With HSE06, we obtain for rock salt RbF a calculated least direct gap of 7.78 eV. In experiments on it, the band gap is 10.3 eV. Calculations on Mo3Re2C4 (space group P63/mmc) with r²SCAN yield a density of 12.18 g/cm³, an energy above competing phases of 7 meV/atom, a cohesive energy of 7.06 eV/atom and a states at Fermi level of 0.26 per eV per atom. With HSE06, we obtain for NaLiTi2H2F12 (space group C2/c) a calculated band gap of 6.87 eV. Calculations on Ti2VCoZnSi (space group Pmmn) with r²SCAN yield a density of 5.93 g/cm³, an energy above competing phases of 100 meV/atom, a cohesive energy of 4.59 eV/atom and a states at Fermi level of 0.59 per eV per atom. With r²SCAN, we obtain for marcasite-type CoAs2 a density of 7.53 g/cm³, an energy above competing phases of 20 meV/atom, a cohesive energy of 3.75 eV/atom and a states at Fermi level of 0.28 per eV per atom. As measured, it has a density of 7.2 g/cm³ (orthorhombic). With r²SCAN, we obtain for RhSc3C4 (space group Immm, orthorhombic) a density of 5.12 g/cm³, an energy above competing phases of 5 meV/atom, a cohesive energy of 6.60 eV/atom and a states at Fermi level of 0.31 per eV per atom. With r²SCAN, we obtain for PdNb2Sc (space group P4mm, tetragonal) a density of 7.79 g/cm³, an energy above competing phases of 13 meV/atom, a cohesive energy of 5.69 eV/atom and a states at Fermi level of 0.98 per eV per atom. With r²SCAN, we obtain for a (101) slab of MnGe (space group P4/mmm, tetragonal) a surface energy of 0.72 J/m2.